When YRuBi (space group F-43m) is calculated with SevenNet-0 (machine-learned potential), the bulk modulus is 84 GPa.
We ran DFT (PBEsol) on GeCSe4 (space group C2/m) (on the lattice of SnCSe4) and found that its mean density of states in a window of roughly ±0.4 eV centred on E_F is 0.385 states/eV per atom.
Measurements on W (Im-3m) find a bulk modulus of 323.2 GPa (298 K, isothermal). We ran DFT (PBEsol) on bcc tungsten and found that its bulk modulus is 327 GPa.
We ran DFT (PBE) on HfZr3S8 (space group P-42m) (at a pressure of 1.5 GPa) and found that its length of lattice vector a is 6.245 angstrom, its unit-cell edge length c is 6.250 angstrom, its density is 4.828 g cm⁻³, its mean nearest-neighbour distance is 2.536 angstrom, its shortest S–neighbor distance in the first coordination shell is 2.453 angstrom and its longest S bond length in the first coordination shell is 2.601 angstrom.
We ran MEAM (force field) on B2 PdAl (space group Pm-3m) (at 20 GPa) and found that its volume per atom is 12.0 Å³/atom.
We ran hybrid DFT (HSE06) on a sheet of NiCl2 and found that its E_vac − E_VBM is 7.97 eV.
Experimentally, MgZn2O3 (alloy, P63mc) has a band gap of 3.99 eV (film, optical transmission). When MgZn2O3 (space group C222) is calculated with HSE06@PBE, the calculated band-gap energy is 3.17 eV.
When tetragonal silver mercury iodide is calculated with MS2 (remark: doubtful: it includes the strain energy of another functional's geometry), the enthalpy of formation is -0.33 eV atom⁻¹.
In the lab, Cu (Fm-3m) shows a bulk modulus of 140 GPa (cold-drawn). We ran DFT (PBEsol) on copper (Cu) (space group Fm-3m) and found that its bulk modulus is 168 GPa.
We ran DFT (PBE) on WMoGe2Si2 (space group C2/m) and found that its mean density of states in a window of roughly ±0.2 eV centred on E_F is 0.135 states/eV per atom.
We ran hybrid DFT (HSE06) on a sheet of ScFeCl6 and found that its magnetization M is 0.62 μB per atom.
When Ti4Ga2CN (space group P-3m1) is calculated with SevenNet-0 (machine-learned potential), the volume per atom is 13.5 Å³/atom.
When MnSe (space group Fm-3m) is calculated with DFT (r2SCAN) (remark: not the ground state), the bulk modulus is 71 GPa.
When RbNiAsO4 (space group R-3) is calculated with PBE+U, the magnetization M is 0.00 μB per atom.
When MgO2 (space group Fm-3m) is calculated with MACE-MPA-0 (machine-learned potential), the volume per atom is 11.2 Å³/atom.
When CdZn5O6 (space group P3m1) is calculated with WC, the calculated smallest direct gap is 0.238 eV.
We ran DFT (PBEsol) on In4AlP5 (space group Imm2) (at a pressure of 4 GPa) and found that its m_h* (harmonic average over directions) is 0.197 m₀.
We ran SevenNet-0 (machine-learned potential) on CsNaPb2F6 (space group R3) and found that its enthalpy of formation is -2.47 eV atom⁻¹.
We ran DFT (PBE) on Li4NbO4 (space group I4/m) (+0.5% axial strain in the [100] direction) and found that its volume per atom is 10.9 Å³/atom.
We ran DFT (r2SCAN) on Fe2CO (space group R-3m) (non-spin-polarized) (remark: doubtful: it includes the strain energy of another functional's geometry) and found that its ΔE relative to the FM-initialized calculation is 546.3 meV per Fe atom.
We ran DFT (r2SCAN) on LuLaRu6Si4 (space group P6/mmm) (-1% biaxial strain in the (0001) plane) (remark: doubtful) and found that its E_strain is 2.903 meV atom⁻¹.
When body-centered cubic gold is calculated with DFT (r2SCAN), the mean density of states in a window of roughly ±0.2 eV centred on E_F is 0.276 states/eV per atom and the average band velocity magnitude at E_F is 14.55 10⁵ m/s.
When CaMgF4 (space group Cmc21) (at 8 GPa) is calculated with RPBE, the calculated smallest direct gap is 7.446 eV.
We ran DFT (PBEsol) on YSc2Ga2N5 (space group R-3m) and found that its volume per atom is 11.0 Å³/atom.
When Eu2MgMoO6 (space group Fm-3m) is calculated with PBE+U, the magnetization M is 1.40 μB per atom.
When GeSi4C5 (space group R3m) is calculated with DFT (LDA), the volume per atom is 10.3 Å³/atom.
We ran vdW-DF-cx on NbWSi4 (space group Amm2) and found that its volume per atom is 14.4 Å³/atom.
When hexagonal close-packed titanium is calculated with DFT (PBE) (remark: without LO-TO splitting), the highest Γ-point phonon frequency is 182 1/cm.
When HfZr3N4 (space group P4/mmm) is calculated with PET-MAD-S 1.6 (machine-learned potential), the enthalpy of formation is -1.96 eV atom⁻¹.
We ran SevenNet-l3i5 (machine-learned potential) on PdRu2Si3 (space group P4mm) (remark: without LO-TO splitting) and found that its highest Γ-point phonon frequency is 607 1/cm.
When YAl4N5 (space group R-3m) is calculated with PET-MAD-S 1.6 (machine-learned potential), the G_H is 153.6 GPa, the VRH Young's modulus is 374.6 GPa, the elastic constant C11 is 445.9 GPa, the elastic constant C12 is 139.0 GPa, the elastic constant C13 is 67.71 GPa and the elastic constant C33 is 560.3 GPa.
We ran hybrid DFT (HSE06) on ScGe2SbTe5 (space group P3m1) and found that its calculated band-gap energy is 0.65 eV.